DFT results

compound	space group	case	functional	mean atomic volume [Å3/atom]	experiment
monoclinic RbTlHgS2	P2/c, monoclinic	-	optB88-vdW	33.5	-
orthorhombic RbSc2Cl7	Cmmm, orthorhombic	biaxial ε_∥ = -3%, (001) plane	r²SCAN	25.1	-
orthorhombic Pd6In3Hf2Ga	Cmmm, orthorhombic	-	HSE	17.4	-
rock salt indium(III) phosphide	-	-	GGA-PBEsol	20.3	InP (F-43m): volume = 25.27 Å³/atom (diffraction)
monoclinic scandium monogermanide (ScGe)	P2_1/m, monoclinic	-	GGA-PBEsol	18.6	-
2H-WTe2	P63/mmc	-	r2SCAN+rVV10	25.7	-
monoclinic ZnN2F2	C2/m, monoclinic	external pressure of 1 GPa	rVV10	13.6	-
monoclinic Nb2ZrTiS4Se4	C2/m, monoclinic	-	r2SCAN+D3(BJ)-ATM	21.7	-